First-principles data

Formula  Space group  Functional  Remark  Result  measured
1T-CrTe2  P-3m1  HSE06+D3  D3 may have made this false  lattice constant a 3.782 Å; lattice constant c 5.778 Å  a = 3.796, c = 6.026 Å (1.6 K, neutron powder diffraction)
CsCl-type CsI  Pm-3m  vdW-DF3-opt2  without LO-TO splitting  highest zone-center phonon frequency 65 cm⁻¹  highest zone-centre phonon = 63.71 cm⁻¹ (measured phonon dispersion)
gamma-InSe  R3m  GGA-PBE  -  lattice constant a 4.087 Å; lattice constant c 27.873 Å  a = 4, c = 24.946 Å (γ-3R, single crystal)
iridarsenite (IrAs₂)  P2₁/c, No. 14  optB86b-vdW  -  formation energy -0.46 eV per atom  -
BiTeI  P3m1, No. 156  BLYP  it relaxed far from the starting structure  static dielectric constant 18.1  -
LiNb3O8  P21/c  revPBE  -  calculated band gap 3.21 eV  band gap = 3.71 eV (powder, diffuse reflectance)
monticellite (CaMgSiO₄)  -  HSEsol  -  bulk modulus 114 GPa  bulk modulus = 113 GPa (monticellite, 300 K)
CaZn₂P₂  P3̄m1, No. 164  HSE  -  formation energy -0.81 eV per atom  -